- cubic CoCu2O4(3 1 0) (Fd-3m): r2SCAN+U+rVV10 E_surf 1.51 J m⁻²
- Ti3NiC (Cmcm), (130) surface, no spin: r2SCAN E_surf 2.12 J m⁻²
- tetragonal HgCuAgGeTe4 (I-4), Ni_i defect: the study of a defect (r2SCAN, against HSE06's band edges) ΔHf of the defect at EF = E_VBM + Eg/2 in its most favorable growth limit 1.62 eV, interstitial formation energy at mid-gap (elemental reference) 1.12 eV
- orthorhombic NbRuO4 (Cmmm): r2SCAN (remark: the magnetic order is undecided) magnetization M 0.20 μB/atom
- hexagonal Ga12Pt7Sr2 (P-6), N_i defect: r2SCAN binding energy Eb of one inserted N atom -0.42 eV, effective volume of one added nitrogen atom 11.2 Å^3, change in total magnetization of the cell upon insertion of one N atom 0.00 μ_B
- AgAlTe2 (I-42d), (110) surface: r2SCAN E_surf 0.32 J m⁻²
- tetragonal BeCu2GeS4 (I-4): r2SCANh computed smallest valence-to-conduction band separation at the same k-point 2.24 eV, computed band gap in the presence of spin-orbit coupling 2.09 eV, ρ 4.09 g/cm^3, E_hull (compound itself excluded from the hull) -12 meV per atom
- tetragonal tantalum tetratelluride (P4/mcc): r2SCAN enthalpy of formation -0.28 eV per atom
- RbCuZrTe3 (P21/m), (001) surface: HSE06, as a correction to r2SCAN+rVV10 (remark: about 2.5 eV less on a face of like energy) ionization energy (HSE06) 4.96 eV, HSE06 electron affinity 4.46 eV
- Mg7OsBe8Si16P32 (P1): r2SCAN compression modulus 90 GPa
- orthorhombic AgAsSe(0 1 1) (Pnma): r2SCAN+rVV10 E_surf 0.42 J m⁻²
- RuAsTe (P21/c): HSE06 computed smallest valence-to-conduction band separation at the same k-point 1.86 eV, computed band gap in the presence of spin-orbit coupling 1.62 eV
- tetragonal NiCoSi4(1 0 1) (P4/mmm), NM calculation: r2SCAN E_vac − EF 5.00 eV
- trigonal MnZnS2 (P3m1): HSE06 computed smallest valence-to-conduction band separation at the same k-point 3.36 eV
- Cd2Zn2Te3Se (C2), (101) surface: r2SCAN E_surf 0.30 J m⁻²
- tetragonal BeSr2N2 (I4/mmm): HSE06 computed smallest valence-to-conduction band separation at the same k-point 1.84 eV, computed band gap in the presence of spin-orbit coupling 1.81 eV, ρ 4.11 g/cm^3, E_hull (compound itself excluded from the hull) -8 meV per atom
- tetragonal Sc2Nd2BaO7(0 0 1) (P4_2/mnm): r2SCAN+rVV10 (remark: from the mean of two faces 1.4 eV apart; 4f levels left out) EA (semi-local DFT) 0.52 eV, semilocal IP 4.61 eV
- hexagonal Sn4Co8Y3 (P6_3mc): r2SCAN (remark: the magnetic order is undecided) maximum on-site magnetic moment 1.98 μ_B, saturation magnetic polarisation Js 0.00 T, modulus of the electron spin polarization P(EF) 0.00 % [expt.: saturation moment per atom = 0.1693 μB (polycrystal, 2 K, isothermal magnetisation)]
- cubic SrBa2SeO6(1 1 0) (Fm-3m): r2SCAN E_surf 0.94 J m⁻²
- orthorhombic AlCrNb (Amm2): LDA ρ 6.75 g/cm^3, E_hull (compound itself excluded from the hull) 64 meV per atom, total DOS at the Fermi energy 0.67 per eV per atom
- monoclinic PtCu2Y2Sr2BaO10 (Cm): r2SCAN+rVV10 computed bandgap 1.43 eV
- tetragonal Al6PtCa(1 0 2) (P4/mmm): r2SCAN E_surf 1.11 J m⁻²
- InSbSe3 (Cmc21), (010) surface: band alignment in G0W0 (on r2SCAN's bands) E_vac − E_VBM at the G0W0 level 5.90 eV, G0W0 electron affinity of the most stable surface 5.31 eV
- Ruddlesden-Popper dibarium stannate (I4/mmm): r2SCAN optical dielectric constant 3.99, lowest zone-center optical phonon frequency 91 cm⁻¹, highest Γ-point phonon frequency including LO–TO splitting 665 cm⁻¹
- trigonal In4Rb2O7 (P-31m): the study of doping limits (r2SCAN, against HSE06's band edges) n-type Fermi-level pinning position below the conduction band edge -0.24 eV, p-type dopability limit above the valence band edge 1.04 eV
- OsSi15C16 (Cm): r2SCAN shear modulus G 183 GPa, modulus of elasticity in tension 431 GPa
- tetragonal AlIn2Sb3 (I-4m2), H_i defect: the study of a defect (r2SCAN+rVV10, against HSE06's band edges) ΔHf of the defect at EF = E_VBM + Eg/2 in its most favorable growth limit 1.73 eV
- rhombohedral InNaS2(10-17) (R-3m): r2SCAN+rVV10 E_surf 0.56 J m⁻²
- 8H-carborundum, Fe_Si defect: the study of a defect (r2SCAN, along one configuration coordinate) FWHM of the defect emission band at 300 K 0.34 eV, defect Huang-Rhys factor S 2.3
- Ni16GeP5 (P-1): r2SCAN cell volume per atom 10.7 Å³ per atom
- monoclinic Sr3MgZr4As8O32(1 1 -1) (Cm): r2SCAN (remark: perhaps lowered by a distortion) E_surf 0.88 J m⁻²
- tetragonal AlInCu2Se4 (I-4): the study of doping limits (r2SCAN+rVV10, against HSE06's band edges) n-type Fermi-level pinning position below the conduction band edge 0.47 eV, p-type dopability limit above the valence band edge -0.16 eV